Calculated properties

formula & symmetry & system & method & result & observed \\
\hline
InGaPSb & No. 25 & -2.4% biaxial strain in the (001) plane & PBE & length of lattice vector a 4.153 Å; length of lattice vector b 4.216 Å; lattice parameter c 6.251 Å; ρ_calc 5.117 g/cm³; average nearest-neighbor distance ⟨dNN⟩ 2.533 Å; minimum first-shell coordination distance d_min of Sb 2.637 Å & - \\
Y2Ni3Ge3Si2 & No. 72 & - & PBE & length of lattice vector a 9.734 Å; length of lattice vector b 11.36 Å; lattice parameter c 5.782 Å & - \\
RhPtP2F2 & No. 156 & at 1.5 GPa & rev-vdW-DF2 & length of lattice vector a 3.343 Å; lattice parameter c 9.690 Å; ρ_calc 7.046 g/cm³; average nearest-neighbor distance ⟨dNN⟩ 2.289 Å; mean distance d_avg of the 6 nearest atoms from the Rh site 2.277 Å & - \\
Pb3Zr2TiO9 & No. 8 & +2.25% uniaxial strain along [001] & PBE & length of lattice vector a 10.16 Å; length of lattice vector b 5.817 Å; lattice parameter c 7.332 Å; ρ_calc 7.635 g/cm³; average nearest-neighbor distance ⟨dNN⟩ 2.069 Å; minimum first-shell coordination distance d_min of Zr 2.001 Å & - \\
ScTaO4 (scandium orthotantalate) & No. 36 & at 10 GPa & PBEsol & length of lattice vector a 3.699 Å; length of lattice vector b 14.88 Å; lattice parameter c 5.065 Å; ρ_calc 6.909 g/cm³; average nearest-neighbor distance ⟨dNN⟩ 1.930 Å; minimum first-shell coordination distance d_min of O 1.842 Å & - \\
In7PAs3Sb3 & No. 44 & -2% biaxial strain in the (001) plane & PBE & length of lattice vector a 4.406 Å; length of lattice vector b 4.406 Å; lattice parameter c 45.25 Å; ρ_calc 5.386 g/cm³; average nearest-neighbor distance ⟨dNN⟩ 2.702 Å; minimum first-shell coordination distance d_min of As 2.684 Å & - \\
Ba2HfZrP4 & No. 99 & +1% biaxial strain in the (001) plane & PBEsol & length of lattice vector a 4.910 Å; lattice parameter c 9.272 Å; ρ_calc 4.964 g/cm³; average nearest-neighbor distance ⟨dNN⟩ 2.623 Å; minimum first-shell coordination distance d_min of Zr 2.401 Å; maximum first-shell Zr–neighbour separation r_max 2.579 Å & - \\
MnFe5Sn2Ge2 & No. 8 & - & PBE & length of lattice vector a 8.991 Å; length of lattice vector b 5.165 Å; lattice parameter c 7.075 Å; ρ_calc 7.978 g/cm³; average nearest-neighbor distance ⟨dNN⟩ 2.539 Å; β (conventional cell) 114.7 degrees & - \\
BaSnCO & No. 156 & - & PBEsol & length of lattice vector a 3.776 Å; lattice parameter c 6.561 Å; ρ_calc 5.823 g/cm³; average nearest-neighbor distance ⟨dNN⟩ 2.226 Å; minimum first-shell coordination distance d_min of Ba 2.408 Å; maximum first-shell Ba–neighbour separation r_max 2.408 Å & - \\
CuFeF3 & P21/c & - & PBE+U & length of lattice vector a 5.381 Å; length of lattice vector b 5.972 Å; lattice parameter c 9.656 Å; β (conventional cell) 122.2 degrees & - \\
MgZn2O3 & No. 44 & +1% uniaxial strain along [010] & PBE & length of lattice vector a 3.283 Å; length of lattice vector b 9.897 Å; lattice parameter c 4.559 Å; ρ_calc 4.553 g/cm³; average nearest-neighbor distance ⟨dNN⟩ 1.993 Å; minimum first-shell coordination distance d_min of Mg 1.981 Å & - \\
WMo2S6 & No. 8 & -0.75% uniaxial strain along [010] & PBE+D3(BJ) & length of lattice vector a 12.16 Å; length of lattice vector b 3.131 Å; lattice parameter c 9.445 Å; ρ_calc 6.106 g/cm³; average nearest-neighbor distance ⟨dNN⟩ 2.398 Å; minimum first-shell coordination distance d_min of Mo 2.395 Å & - \\
Sn2OF2 & C2/m & - & rev-vdW-DF2 & length of lattice vector a 9.211 Å; length of lattice vector b 7.905 Å; lattice parameter c 5.179 Å; ρ_calc 5.184 g/cm³; average nearest-neighbor distance ⟨dNN⟩ 2.136 Å; β (conventional cell) 98.06 degrees & a = 9.296, b = 8.076, c = 5.074 Å (diffraction structure determination, on the paper's own axes), density = 5.11 g/cm³ (single crystal, measured density) \\
InGaTeSe & No. 10 & - & r2SCAN & length of lattice vector a 7.174 Å; length of lattice vector b 4.180 Å; lattice parameter c 10.33 Å; ρ_calc 6.288 g/cm³; average nearest-neighbor distance ⟨dNN⟩ 2.886 Å; β (conventional cell) 90.44 degrees & - \\
GaB3N2As2 & No. 25 & at 2 GPa & rVV10 & length of lattice vector a 3.174 Å; length of lattice vector b 6.368 Å; lattice parameter c 5.516 Å; ρ_calc 4.171 g/cm³; average nearest-neighbor distance ⟨dNN⟩ 1.639 Å; minimum first-shell coordination distance d_min of As 1.891 Å & - \\
Ti4Mo4C5 & No. 8 & - & PBE & length of lattice vector a 10.41 Å; length of lattice vector b 6.093 Å; lattice parameter c 6.050 Å; ρ_calc 6.704 g/cm³; average nearest-neighbor distance ⟨dNN⟩ 2.095 Å; β (conventional cell) 124.9 degrees & - \\